Calculated properties

| Compound | Symmetry | Case | Method | Remark | Result | experiment |
|---|---|---|---|---|---|---|
| SC16 gallium monoarsenide | Pa$\bar{3}$ | W$_\text{Ga}$ center, substitution level 1/16 | DFT-HSE06 | doubtful: the moment doesn't fit the electron count, so bands are partly filled on this k-mesh | calculated maximum gap around the Fermi energy 0.416 eV; calculated E$_{LUMO}$ − E$_{HOMO}$ 0.000 eV; total magnetic moment per cell 2.75 μB; max. atomic spin moment m$_s$ 1.587 μB | undoped GaAs (phase not stated): band gap = 1.43 eV (near room temperature) |
| Zr6CuAs2 | - | (10-10) film, about 13 Å thick (on the ordered crystal's own axes) | DFT-HSE06 | - | DOS within ~0.2 eV of E$_F$ 0.661 states/eV per atom | - |
| ScHfN$_2$ | P4/mmm | - | OFR2 | doubtful: it includes the strain energy of another functional's geometry | enthalpy of formation -2.16 eV atom⁻¹ | - |
| Y$_2$PdGe | Amm2 | - | rMS-RPBEl | - | DOS within ~0.2 eV of E$_F$ 0.525 states/eV per atom; mean Fermi velocity ⟨v$_F$⟩ 3.456 10⁵ m/s | - |
| Sc$_3$Ir$_2$Cu | Cmmm | - | DFT-HSE06 | doubtful: it includes the strain energy of another functional's geometry | enthalpy of formation -0.92 eV atom⁻¹ | - |
| SiSTe | P$\bar{1}$ | Pb$_\text{Si}$ center, substitution level 1/12 | PET-OMat-S (machine-learned potential) | doubtful: it includes the strain energy of another functional's geometry | ΔE$_{sub}$ 1.03 eV | - |
| MoSn$_2$ | I4/mcm | neutral Mo$_\text{Sn}$ center, 24-atom simulation cell | DFT-HSE06 | - | DOS within ~0.4 eV of E$_F$ 0.387 states/eV per atom | - |
| CaCuSb | P63/mmc | - | r²SCAN+SOC | - | cell volume per atom 23.3 Å³ per atom | volume = 23.29 Å³/atom (diffraction) |
| Pd$_5$Zn | P$\bar{6}$2m | neutral Vac$_\text{Pd}$ center (next to 10 Pd and 2 Zn), supercell of 36 atoms, under palladium-rich conditions | DFT-r2SCAN | - | formation energy E$_f$ 1.30 eV | - |
| V3CrAl2C2 | P3m1 | (11-20) surface, 4.3 Å film | DFT-HSE06 | - | DOS within ~0.2 eV of E$_F$ 0.282 states/eV per atom | - |
| copper(II) hexafluorozirconate | C2/m | (001) facet, 12.4 Å thick film | r²SCAN+D3(BJ)-ATM | - | EA 7.16 eV | - |
| TlTaF$_6$ | R$\bar{3}$m | (11$\bar{2}$0) facet, 11.6 Å thick film | MS1 | doubtful: it includes the strain energy of another functional's geometry | surface energy σ 0.07 J/m² | - |